Simulation summary

MoWS4 [#160], point defect Cr_Mo, 1 of 4 replaced by PBE+D3(BJ) (remark: doubtful) -> lattice constant a 3.141 Å, c-axis length 35.99 Å, average nearest-neighbor distance at the 6-coordinate dopant site 2.321 Å, atomic volume change ΔΩ/Ω_0 -1.084 %
delta-SnAu, point defect Cd_Sn, 1 of 16 replaced by DFT-PBE -> lattice constant a 4.392 Å, c-axis length 5.658 Å, average nearest-neighbor distance at the 6-coordinate dopant site 2.911 Å, atomic volume change ΔΩ/Ω_0 -0.544 %
Sc3AlN [Pm-3m] by DFT-PBEsol -> lattice constant a 4.375 Å; vs measured: a = 4.4 Å (cubic)
Ti2SeS [#25], point defect Br_S, biaxial ε_∥ = +1.2% in (010) ∥ {11-20}_hex of the parent lattice, 1 of every 8 by DFT (LDA) -> lattice constant a 3.258 Å, lattice parameter b 3.284 Å, c-axis length 5.748 Å, average nearest-neighbor distance at the 6-coordinate dopant site 2.549 Å, atomic volume change ΔΩ/Ω_0 0.682 %
Ta3CN2 [#38] by DFT-PBEsol -> lattice constant a 5.826 Å, lattice parameter b 9.005 Å, c-axis length 5.256 Å, calculated density 14.04 g/cm³, average nearest-neighbor distance ⟨d_NN⟩ 2.083 Å, shortest interatomic contact 2.035 Å
delta-WN, point defect S_N, 1 of 18 replaced by DFT-PBEsol -> lattice constant a 2.870 Å, c-axis length 2.901 Å, average nearest-neighbor distance at the 6-coordinate dopant site 2.324 Å, atomic volume change ΔΩ/Ω_0 2.441 %
PbSnS2 [#123] by DFT-PBEsol -> lattice constant a 4.116 Å, c-axis length 5.815 Å, calculated density 6.574 g/cm³, average nearest-neighbor distance ⟨d_NN⟩ 2.908 Å, shortest interatomic contact 2.908 Å; vs measured: PbSnS2 (teallite, Pnma): density 6.501 g/cm³
AlGaAs2 [#31] by DFT-PBE -> lattice constant a 4.056 Å, lattice parameter b 7.023 Å, c-axis length 6.677 Å
CoSbS [#198] by DFT-PBE -> lattice constant a 5.844 Å, calculated density 7.082 g/cm³, average nearest-neighbor distance ⟨d_NN⟩ 2.395 Å, shortest interatomic contact 2.329 Å; vs measured: a = 5.844 Å (ullmannite type, 298 K, high-pressure modification), density 7.08 g/cm³ (ullmannite type, 298 K, high-pressure modification, X-ray density)
AgCs5Se3 [#189] by DFT-PBE -> lattice constant a 9.628 Å, c-axis length 5.347 Å, calculated density 3.905 g/cm³, average nearest-neighbor distance ⟨d_NN⟩ 3.202 Å, average Se nearest-neighbor distance 2.671 Å
SnSi2C3 [#119] by DFT-PBEsol -> lattice constant a 3.232 Å, c-axis length 13.82 Å
Mg7ZnO8 [P2/m] by DFT-r2SCAN -> lattice constant a 5.150 Å, lattice parameter b 2.975 Å, c-axis length 9.862 Å
In5ScN6 [#146], point defect O_N (site 3 of 4), 1 of 12 replaced by DFT-r2SCAN -> lattice constant a 6.145 Å, c-axis length 17.17 Å, average nearest-neighbor distance at the 4-coordinate dopant site 2.215 Å, atomic volume change ΔΩ/Ω_0 0.991 %
SnCdS3 [#148], point defect Tl_Cd, 1 of 6 replaced by DFT-PBE -> lattice constant a 6.659 Å, c-axis length 18.25 Å, average nearest-neighbor distance at the 3-coordinate dopant site 2.750 Å, atomic volume change ΔΩ/Ω_0 2.132 %
SnPb3Se4 [#166] by DFT-PBE -> lattice constant a 4.369 Å, c-axis length 42.84 Å
MoWTa2P4 [#38], point defect As_P (next to 1 Mo, 4 Ta and 1 W), 1 of 12 replaced by DFT-r2SCAN -> lattice constant a 3.282 Å, lattice parameter b 6.514 Å, c-axis length 11.39 Å, average nearest-neighbor distance at the 6-coordinate dopant site 2.552 Å, atomic volume change ΔΩ/Ω_0 0.908 %
KMgP [P4/nmm], Ba substituting for K, 1 in 8 by DFT-PBEsol -> lattice constant a 4.430 Å, c-axis length 7.499 Å, average nearest-neighbor distance at the 13-coordinate dopant site 3.545 Å, atomic volume change ΔΩ/Ω_0 0.378 %
Pb4S3Se [#166] by DFT-PBEsol -> lattice constant a 4.205 Å, c-axis length 41.19 Å, calculated density 7.930 g/cm³, average nearest-neighbor distance ⟨d_NN⟩ 2.963 Å, shortest interatomic contact 2.952 Å
HfSr2O4 [#55] by DFT-PBE -> lattice constant a 6.076 Å, lattice parameter b 10.35 Å, c-axis length 3.376 Å, calculated density 6.535 g/cm³, average nearest-neighbor distance ⟨d_NN⟩ 2.225 Å, shortest interatomic contact 2.074 Å
B20 CoSi by DFT-PBEsol -> lattice constant a 4.399 Å; vs measured: a = 4.447 Å (FeSi type (B20), X-ray diffraction)
Li2NbBiO6 [R3], Zr substituting for Bi, 1 in 4 by DFT (LDA) -> lattice constant a 5.285 Å, c-axis length 13.91 Å, average nearest-neighbor distance at the 6-coordinate dopant site 2.087 Å, atomic volume change ΔΩ/Ω_0 -0.761 %
GeSi3O8 [#12], point defect N_O (site 2 of 3), 6.25% N substitution by DFT-PBEsol -> lattice constant a 8.512 Å, lattice parameter b 5.492 Å, c-axis length 4.263 Å, average nearest-neighbor distance at the 3-coordinate dopant site 1.834 Å, atomic volume change ΔΩ/Ω_0 0.807 %
Al4Ga4P5As3 [#8] by DFT-r2SCAN -> lattice constant a 25.70 Å, lattice parameter b 3.920 Å, c-axis length 6.786 Å
Zn2MgO3 [#8] by DFT (LDA) -> lattice constant a 5.558 Å, lattice parameter b 9.624 Å, c-axis length 5.140 Å
AuCa2N [#63] by DFT-PBEsol -> lattice constant a 3.488 Å, lattice parameter b 18.05 Å, c-axis length 4.892 Å, calculated density 6.278 g/cm³, average nearest-neighbor distance ⟨d_NN⟩ 2.500 Å, shortest interatomic contact 2.373 Å; vs measured: a = 3.581, b = 18.064, c = 4.919 Å (diffraction, on the paper's own axes)
MnCs2F6 [#225] by DFT-PBEsol -> lattice constant a 8.882 Å, calculated density 4.121 g/cm³, average nearest-neighbor distance ⟨d_NN⟩ 2.115 Å, average F nearest-neighbor distance 1.815 Å; vs measured: a = 8.92 Å (powder, Debye-Scherrer X-ray diffraction), density 4.068 g/cm³ (K2PtCl6 type, X-ray density)
Sn3GeSi2N8 [#6] by DFT-PBE -> lattice constant a 8.333 Å, lattice parameter b 3.208 Å, c-axis length 8.392 Å
4H-Ge [P63/mmc] by DFT-r2SCAN -> lattice constant a 4.005 Å, c-axis length 13.13 Å; vs measured: a = 3.99, c = 13.107 Å (4-layer polytype, powder X-ray diffraction refinement)
LaTe3, 2D form by DFT-PBEsol -> lattice constant a 4.000 Å, lattice parameter b 6.312 Å, geometric thickness (center to center of the outermost atoms) 7.571 Å
aurostibite (AuSb2) by DFT-PBE -> lattice constant a 6.777 Å; vs measured: a = 6.658 Å (C2)
CdMg2O3 [#164], point defect N_O (next to 3 Cd and 3 Mg), 1 of 12 replaced by DFT-PBE -> lattice constant a 3.117 Å, c-axis length 7.852 Å, average nearest-neighbor distance at the 6-coordinate dopant site 2.263 Å, atomic volume change ΔΩ/Ω_0 0.722 %
FeBi2ScO6 [#146], point defect Sn_Bi (site 2 of 2), 1 of 6 replaced by DFT-PBEsol -> lattice constant a 5.589 Å, c-axis length 14.17 Å, average nearest-neighbor distance at the 6-coordinate dopant site 2.140 Å, atomic volume change ΔΩ/Ω_0 -1.240 %